First-principles data

* Zr2Hf2C3N (R3m, no. 160): DFT-r2SCAN density of states within about 0.4 eV of the Fermi level 0.145 states/eV per atom
* In2O3 (C2/m, no. 12): DFT-PBEsol lattice constant a 12.09 Å, lattice constant b 3.305 Å, lattice constant c 6.835 Å, density 7.034 g/cm³, mean distance to the nearest neighbour 2.082 Å, β of the conventional cell 106.3 °; vs experiment: In2O3 (D5_3, Ia-3): density = 7.179 g/cm³
* Ga3InO6 (R3, no. 146): HSE06@PBE calculated widest gap near the Fermi level 3.763 eV, calculated gap between filled and empty levels 3.763 eV; vs experiment: (In0.25Ga0.75)2O3 (alloy): band gap = 4.55 eV (PLD film)
* Cd2SiO4 (Pbam, no. 55), (010) surface plane, 14.6 Å thick layer: DFT-PBE surface energy 1.1 J/m2
* Ga2MgO4 (I41/amd, no. 141), Cu_{Mg}, site fraction 1/4: SevenNet-0 (machine-learned potential) substitution energy 4.8 eV
* CuAl2 (Immm, no. 71), (110) surface plane, 6.8 Å thick layer: DFT (LDA) work function 4.3 eV
* Mo2WNb (Cmm2, no. 35), (010) surface plane, 6.8 Å thick layer: WC density of states within about 0.2 eV of the Fermi level 1.028 states/eV per atom
* AlInS3 (Cm, no. 8), isolated sheet, 1-layer slab: PBEsol+D3(BJ) (remark: doubtful) ionization energy 6.5 eV
* ZrSnS4 (P2/m), P substituting for S (next to 2 Sn and 1 Zr), 6.25% P: DFT-r2SCAN net spin moment of the cell 1 μB, largest spin moment on one atom 0.320 μB
* β-NaS (P63/mmc, no. 194), P_{S}, +1% (0001) epitaxial strain, dopant fraction 1/16: DFT-HSE06 calculated widest gap near the Fermi level 1.314 eV, calculated gap between filled and empty levels 0.000 eV, net spin moment of the cell 1 μB, largest spin moment on one atom 0.282 μB
* NbTi2CN2 (P3m1, no. 156), v_{C}[0], 24 atoms/cell: DFT-r2SCAN mean outward shift of the defect site's first shell of neighbours 0.055 Å, largest shift of a host atom 0.075 Å
* zincblende CdTe (F-43m, no. 216), (110) surface plane, 11.4 Å thick layer: rSCAN ionization energy 5.5 eV; vs experiment: ionisation energy = 5.8 eV ((110) face)
* epsilon-GaSe, isolated sheet, 1-layer slab: PBE+D3(BJ) formation energy -0.5 eV/atom
* GaIn2Sb3 (P3m1, no. 156): PET-OMat-S (machine-learned potential) volume 34 Å³/atom
* AlGaN2 (Cm, no. 8), (010) surface plane, 7.9 Å thick layer: DFT-PBE (remark: doubtful: it includes the strain energy of another functional's geometry) surface energy 2.2 J/m2
* GeHfO4 (F-43m): DFT-PBEsol lattice constant a 8.463 Å